| compound | space group | case | method | remark | top optical phonon [cm⁻¹] | expt. |
|---|---|---|---|---|---|---|
| zincblende AlP | - | ε_[111] = +3.6%, uniaxial | DFT (LDA) | without LO-TO splitting | 433 | unstrained AlP (zincblende, F-43m): zone-centre TO phonon = 54.5 meV |
| CrIr | Pmma | - | DFT-PBEsol | without LO-TO splitting | 279 | - |
| AlNb | Fd-3m, No. 227 | - | HSE12 | without LO-TO splitting | 309 | - |
| 2H delafossite AlAgO2 | - | - | r²SCAN+D3(BJ)-ATM | without LO-TO splitting | 813 | AlAgO2 (3-layer polytype, R-3m): highest zone-centre phonon = 711 cm⁻¹ (powder, Raman) |
| Al6CuAg2 | P-3m1, No. 164 | - | DFT-PBEsol | without LO-TO splitting | 285 | - |
| SnIrTe4 | C2/m, No. 12 | ε_[001] = +1.5%, uniaxial | DFT-PBEsol | without LO-TO splitting | 169 | - |
| AlIn4P4As | Imm2, No. 44 | under biaxial strain of +3% in the (010) plane, other dimensions fixed | PET-OMAD-S (machine-learned potential) | without LO-TO splitting | 366 | - |
| HgZn4SeTe4 | I-4, No. 82 | - | MACE-MPA-0 (machine-learned potential) | without LO-TO splitting | 182 | - |
| Ca4SeTe3 | R3m, No. 160 | - | DFT (r2SCAN) | without LO-TO splitting | 235 | - |
| ZnGeAs2 | R3m, No. 160 | - | DFT (r2SCAN) | without LO-TO splitting | 289 | ZnGeAs2 (I-42d): highest zone-centre phonon = 276 cm⁻¹ (room-temperature micro-Raman) |
| BiCo | P63/mmc, No. 194 | same cell size and shape as CoSb | DFT (LDA) | without LO-TO splitting | 302 | - |
| InHg2AgSe4 | I-42m, No. 121 | - | SevenNet-l3i5 (machine-learned potential) | without LO-TO splitting | 188 | - |